Computed values

1. In3Ga4As3Sb4 in R3m, #160: DFT (PBEsol) (remark: doubtful: it includes the strain energy of another functional's geometry) formation energy -0.12 eV per atom
2. Ta3W3C5 in Cm, #8: DFT (PBEsol) formation energy -0.31 eV per atom
3. delta-NiIn: SevenNet-0 (machine-learned potential) formation energy -0.12 eV per atom; vs experiment: NiIn (P6/mmm): formation enthalpy -47.35 kJ/mol, or -0.2454 eV/atom (298.15 K, experimental value quoted from Schmid)
4. K6TaNbO16 in C2, #5: DFT (PBE) formation energy -1.45 eV per atom